| Crystal | Space group | Case | Theory | Remark | Mean atomic volume [Å3/atom] | experimental value |
|---|---|---|---|---|---|---|
| titanium(IV) oxide | P6$_{2}$22 | - | PET-OMat-S (machine-learned potential) | - | 20 | TiO2 (P42/mnm): volume 10.41 Å³/atom (diffraction) |
| GeSi$_{7}$ | R3m | -0.8% isotropic strain within the (0001) plane | Tersoff (force field) | - | 20 | - |
| SnPS3 | P21/c | +1.5% biaxial strain in the (001) plane | DFT (PBE) | - | 25 | unstrained SnPS3 (P21/c): volume 22.66 Å³/atom (diffraction) |
| 4H-carborundum | - | -1.5% isotropic strain within the (0001) plane | Vashishta (force field) | - | 10 | unstrained SiC (R3m): volume 10.36 Å³/atom (diffraction) |
| GeSi$_{3}$O$_{8}$ | C2 | - | MACE-MPA-0 (machine-learned potential) | - | 16 | - |
| Na$_{4}$Cr$_{4}$PAs$_{3}$ | Pmm2 | under uniaxial strain of +2.4% in the [001] direction | DFT (PBEsol) | - | 19 | - |
| SnGe$_{3}$C$_{4}$ | R$\bar{3}$m | - | GFN1-xTB (tight binding) | - | 13 | - |
| titanium orthosilicate | F222 | - | DFT (PBE) | - | 17 | - |
| intermetallic Pt$_{3}$Al$_{4}$ | C2/m | - | DFT (PBEsol) | - | 17 | - |
| cadmium manganese selenide CdMnSe$_{2}$ | Pm | +3% isotropic strain within the (100) plane | DFT-LDA | - | 26 | - |
| TiSe2 | P63/mmc | at 2 GPa | optB88-vdW | - | 22 | TiSe2 (P-3m1) at ambient pressure: volume 21.80 Å³/atom (diffraction) |
| SbVSe$_{4}$ | P$\bar{6}$m2 | - | PBE+D3(BJ) | - | 22 | - |
| iridium cobalt silicide IrCo$_{3}$Si$_{4}$ | R3 | - | MACE-MPA-0 (machine-learned potential) | - | 11 | - |
| TaSbO$_{5}$ | I4mm | - | DFT (PBE) | - | 19 | - |
| Li5TaO5 | C2/m | - | DFT (PBE) | - | 10 | - |
| zirconium(IV) oxide | P4$_{2}$/nmc | under uniaxial strain of +2.4% in the [110] direction | rigid-ion Morse (force field) | doubtful | 11 | unstrained ZrO2 (P42/nmc): volume 11.16 Å³/atom (diffraction) |